Simulation summary

r2SCAN, without spin-orbit coupling, over all directions predicts that trigonal zinc tin nitride (P3m1) has an electron effective mass of 0.13 m_0.

HSE06 hybrid DFT predicts that triclinic Be1 Ca3 O32 V12 (P1) has an average volume per atom of 13 Å3/atom.

r2SCAN meta-GGA gives Dy15AsO24 (R3) an average volume per atom of 15 Å3/atom.

r2SCAN meta-GGA gives Nd3Er4Pt3 (P63mc) an average volume per atom of 27 Å3/atom.

r2SCAN+rVV10 gives tetragonal As3 Se1 Ta8 (P4mm) a net spin moment of 0.0 μB/atom.

r2SCAN meta-GGA gives the (001) orthorhombic ordered Mg0.25Cd0.5Zn0.25O surface (Imma) a γ_surf of 0.8 J/m^2.

r2SCAN meta-GGA predicts that monoclinic ordered RbCuTe0.5S0.5 (P2_1/m) has an enthalpy of formation of -0.7 eV atom⁻¹.

r2SCAN meta-GGA predicts that cubic thallous molybdate (Fd-3m) has an enthalpy of formation of -1.6 eV atom⁻¹.

r2SCAN+rVV10 gives the (11-2) surface of CuIn2Al2F15 (P-1) a semi-local DFT ionization potential (IP) of 10.47 eV and an electron affinity Eea calculated with a semilocal XC functional of 8.66 eV.

r2SCAN+rVV10 predicts that monoclinic bismuth orthoarsenate (P2_1/c) has an enthalpy of formation of -1.5 eV atom⁻¹. In the lab, BiAsO4 (phase not stated) shows a formation enthalpy of -795.21 kJ/mol (298.15 K).

r2SCAN meta-GGA predicts that cubic Cu4 Li1 Zr1 (F-43m) has a shear modulus of 53 GPa and an elastic modulus of 140 GPa.

HSE06 hybrid DFT predicts that tetragonal barium tritelluride (P-42_1m) has a calculated bandgap energy of 1.5 eV.

r2SCAN meta-GGA gives orthorhombic ordered Ta1.5Nb0.5Si (Fmm2) a net spin moment of 0.0 μB/atom.

r2SCAN meta-GGA gives MgSi2O5 (Pbcn) an ε∞ of 2.50, a min ω_opt(Γ) of 90 cm-1 and a max. Gamma-point phonon frequency (incl. LO/TO splitting) of 1244 cm-1.

HSE06 hybrid DFT gives monoclinic lanthanum orthotantalate (P2/c) an ε∞ of 4.08, a min ω_opt(Γ) of 103 cm-1 and a max. Gamma-point phonon frequency (incl. LO/TO splitting) of 829 cm-1. In the lab, LaTaO4 (monoclinic P21/c) shows an electronic permittivity of 4.63 (ceramic, 300 K, infrared reflectivity fit).

r2SCAN meta-GGA gives triclinic Gd1 Nb1 O16 Zr6 (P1) a shear modulus of 75 GPa and an elastic modulus of 199 GPa.

HSE06 hybrid DFT gives hexagonal Cs3 Gd1 Lu2 O6 (P6_3/mcm) a calculated smallest valence-to-conduction band separation at the same k-point of 4.17 eV and a calculated energy gap including spin-orbit interaction of 3.90 eV.

r2SCAN+rVV10 gives monoclinic Ge1 S3 Si1 (P2_1/c) a density ρ of 2.83 g/cc, a formation energy with respect to competing phases of 26 meV/atom and a cohesive energy (E_coh) of 4.15 eV atom⁻¹.

r2SCAN meta-GGA predicts that the (10-14) surface of AgCd26Se26At (R3m) has a γ_surf of 0.3 J/m^2.

r2SCAN meta-GGA gives monoclinic Ga1 I1 Te1 (P2_1/c) a density ρ of 4.82 g/cc, a formation energy with respect to competing phases of -34 meV/atom and a cohesive energy (E_coh) of 2.64 eV atom⁻¹. As measured, Ga1 I1 Te1 (phase not stated) has a density of 4.75 g/cm³.

r2SCAN meta-GGA predicts that Lu17Al15O48 (R-3) has a shear modulus of 90 GPa and an elastic modulus of 230 GPa.

r2SCAN meta-GGA gives the (0001) hexagonal molybdic anhydride surface (P-62m) a γ_surf of 0.4 J/m^2.

r2SCAN meta-GGA predicts that the (100) triclinic Bi3 O8 Sb1 surface (P-1) has a γ_surf of 0.7 J/m^2.

r2SCAN+rVV10 gives tetragonal Ca1 Cu1 Sb1 (P4/nmm) a K0 of 61 GPa.